{"formula": "LaAuCuGa2 intermetallic", "sg": "P4/nmm", "xc": "PBEsol+D3(BJ)", "remark": "doubtful: it includes the strain energy of another functional's geometry", "formation energy from the elements [eV per atom]": -0.57}
{"formula": "Nb15Mo intermetallic", "sg": "Cmmm", "xc": "DFT (r2SCAN)", "calculated energy band gap [eV]": 0.00}
{"formula": "CoAl2 intermetallic", "sg": "Fm-3m", "xc": "SCAN", "formation energy from the elements [eV per atom]": -0.26}
{"formula": "Ag", "case": "+0.75% biaxial strain in the (110) plane", "xc": "EAM (force field)", "atomic volume [Å³/atom]": 17.3, "experiment": "unstrained Ag (Fm-3m): volume = 17.06 Å³/atom (diffraction)"}
{"formula": "Bi1 Ga2 Ir4 Nb4 Sb1", "sg": "I-4", "xc": "DFT (r2SCAN)", "remark": "doubtful", "electron effective mass [m0]": 0.27}
{"formula": "Bi4 Si1 Te7", "sg": "P-3m1", "xc": "rev-vdW-DF2", "formation energy from the elements [eV per atom]": -0.15}
{"formula": "As2 Mg2 O8 Pb1", "sg": "R-3", "xc": "SevenNet-0 (machine-learned potential)", "elastic constant C44 [GPa]": 30.10, "ν_VRH": 0.261, "v_L (polycrystal) [km/s]": 4.470, "polycrystalline shear wave velocity [km/s]": 2.541, "Θ_D (elastic) [K]": 357.6}
{"formula": "Bi1 In2 Pd4 Sb1 Zr4", "sg": "I-4", "case": "+1.5% biaxial strain in the (001) plane", "xc": "DFT (r2SCAN)", "E_strained − E_unstrained [meV per atom]": 5.564, "mean biaxial stress (tension positive) [GPa]": 2.704}
{"formula": "iridium gallium carbide Ir3GaC", "sg": "Pm-3m", "xc": "WC", "mean density of states in a window of roughly ±0.2 eV centred on E_F [states/eV per atom]": 0.775}
{"formula": "RuIrNi3Al5 intermetallic", "sg": "P4mm", "case": "+3% biaxial strain in the (001) plane, other dimensions held", "xc": "DFT (r2SCAN)", "mean nearest-neighbour distance [angstrom]": 2.558, "d_min(Ni–first shell) [angstrom]": 2.533, "maximum distance from Ni to its first-shell neighbors [angstrom]": 3.030}
{"formula": "LiCa2AgP2", "sg": "P-6m2", "xc": "DFT (r2SCAN)", "Θ_D (elastic) [K]": 410.0}
{"formula": "Xe", "sg": "Im-3m", "xc": "rev-vdW-DF2", "atomic volume [Å³/atom]": 61.2}
{"formula": "Au5Cu3 intermetallic", "sg": "I4mm", "case": "at 4 GPa", "xc": "BLYP", "mean density of states in a window of roughly ±0.2 eV centred on E_F [states/eV per atom]": 0.266}
{"formula": "VTaSe4", "sg": "P2/c", "xc": "DFT (r2SCAN)", "total magnetic moment per atom [μB/atom]": 0.33}
{"formula": "Nb2CoAl4", "sg": "Cm", "case": "spins alternating (110) planes", "xc": "DFT (PBEsol)", "total magnetic moment per atom [μB/atom]": 0.05}
{"formula": "Au2Pb5", "sg": "R-3m", "xc": "MS1", "atomic volume [Å³/atom]": 28.5}
{"formula": "Ba5 O1 P2 Se1", "sg": "P4/mmm", "xc": "hybrid DFT (HSE06)", "mass per unit volume [g/cm³]": 4.636, "mean nearest-neighbour distance [angstrom]": 2.991, "a-axis length [angstrom]": 5.016, "c-axis length [angstrom]": 12.01, "average P-site bond length (9 nearest neighbors) [angstrom]": 3.535}
{"formula": "Ti3MoAl2 intermetallic", "sg": "P-3m1", "xc": "DFT (PBEsol)", "formation energy from the elements [eV per atom]": -0.38}
{"formula": "C1 Cu1 N2", "sg": "R-3m", "case": "-3% uniaxial strain along [0001]", "xc": "r²SCAN+D3(BJ)", "mean density of states in a window of roughly ±0.2 eV centred on E_F [states/eV per atom]": 0.464, "avg. Fermi velocity v_F [10⁵ m/s]": 4.069}
{"formula": "Be1 C1 N2", "sg": "I-42d", "xc": "DFT (r2SCAN)", "electron effective mass [m0]": 0.90}
{"formula": "L10 PtMn", "xc": "DFT (PBEsol)", "mass per unit volume [g/cm³]": 14.94, "mean nearest-neighbour distance [angstrom]": 2.679, "d_min(Pt–first shell) [angstrom]": 2.679, "maximum distance from Pt to its first-shell neighbors [angstrom]": 2.742}
{"formula": "Pd5Ni intermetallic", "sg": "P-62m", "xc": "DFT (PBEsol)", "lowest Γ-point phonon frequency excluding acoustic modes (imaginary reported as negative) [cm-1]": 89.45}
{"formula": "Ge1 Ir1 Pt1 Si1", "sg": "Pm", "case": "-0.75% biaxial strain in the (010) plane", "xc": "rev-vdW-DF2", "atomic volume [Å³/atom]": 15.5}
{"formula": "Ge1 Si4 Sn1", "sg": "P3m1", "xc": "AM05", "remark": "doubtful: it includes the strain energy of another functional's geometry", "formation energy from the elements [eV per atom]": 0.10}